Formula	Space group	Case	Functional	Result	lab value
SrAgAs	P6_3/mmc	-	HSE06	theoretical lowest direct bandgap 0.329 eV; Voigt–Reuss–Hill shear modulus 34.14 GPa; Young's modulus (Voigt–Reuss–Hill average) 84.22 GPa; E − E(P-6m2) -53.71 meV atom⁻¹; Voigt-Reuss-Hill Poisson ratio ν_VRH 0.233; v_L (polycrystal) 4.054 km/s	-
SiF4	C2/c	+2% biaxial strain in the (001) plane	TASK	theoretical lowest direct bandgap 11.81 eV	-
BaAg2GeSSe3	Cm	-1.5% uniaxial strain along [100]	HSE06	theoretical lowest direct bandgap 1.645 eV; energy relative to the unstrained structure 0.422 meV atom⁻¹; uniaxial stress σ (positive in tension) -0.370 GPa	-
BaP2HfO6	R-3	-	LC-ωPBE	theoretical lowest direct bandgap 9.117 eV	-
SnSe2	P2_1/c	-	HSE06+D3	theoretical lowest direct bandgap 2.436 eV	SnSe2 (CdI2 type, P-3m1): smallest direct gap = 1.62 eV (single crystal, 300 K, forbidden direct transitions, optical absorption edge)
Cs2PtBi2	Cmcm	keeping the Cs2PtSb2 lattice	HSE06	theoretical lowest direct bandgap 1.006 eV	-
CuAl3As2Se2	P-4m2	-	HSE06	theoretical lowest direct bandgap 2.080 eV; harmonic mean of the directional hole effective masses 0.407 m₀	-
N	Cmcm	external pressure of 3 GPa	PBEsol+D3(BJ)	theoretical lowest direct bandgap 6.585 eV	N2 (Pa-3): optical gap = 8.5 eV (film, 6 K, VUV absorption)
SiO2	P6322	-2.4% uniaxial strain along [11-20]	DSH	theoretical lowest direct bandgap 10.65 eV; median of the optical transition energies 19.22 eV	unstrained SiO2 (P42/mnm): optical gap = 8.75 eV (single crystal, 290 K, optical absorption threshold)
K2PtI6	P4/mnc	-	LDA	theoretical lowest direct bandgap 0.822 eV	band gap = 1.36 eV (powder)
Sc6SeTe8	P3m1	-	rSCAN	theoretical lowest direct bandgap 1.212 eV	-
Cd6SSeTe4	Cm	-	DD-RSH-CAM+SOC	theoretical lowest direct bandgap 1.660 eV	-